crystal	symmetry	case	expt.	method	remark	result
CdMnSe2	C2/m	-0.5% biaxial strain in the (010) plane	-	PET-OMat-S (machine-learned potential)	-	volume 22.0 Å³/atom
YSc3In2N6	Cm	-	-	MACE-MPA-0 (machine-learned potential)	-	bulk modulus 166 GPa
Li6CdGa5	P3m1	-	-	SevenNet-0 (machine-learned potential)	-	shear modulus (Hill average) 4.53 GPa; Young's modulus (Hill average) 13.02 GPa; elastic constant C11 45.50 GPa; elastic constant C12 31.87 GPa; elastic constant C13 24.36 GPa; elastic constant C33 59.03 GPa
Rb2FCl	P4/mmm	-	-	PET-MAD-S 1.6 (machine-learned potential)	-	lowest optical phonon at the zone centre (negative if imaginary) -53.83 cm⁻¹
Pd2CdAl3	Fmm2	on the lattice of Pd2InAl3	-	DFT-PBEsol	-	mean distance to the nearest neighbour 2.620 Å; mean distance from the Cd site to its 15 nearest neighbours 3.090 Å
rock-salt zirconium mononitride	-	-	-	DFT-PBE	without LO-TO splitting	highest zone-center phonon 478 cm-1
gray selenium (Se)	-	+1% biaxial strain in the (0001) plane	unstrained Se (P3121): volume = 26.10 Å³/atom (diffraction)	MACE-MPA-0+D3(BJ) (machine-learned potential)	doubtful: it relaxed to a cell whose proportions differ from the given one's by over 8%	volume 29.1 Å³/atom
TmSc2CoGe3	C2/m	-	-	DFT-PBE	-	formation energy -0.77 eV/atom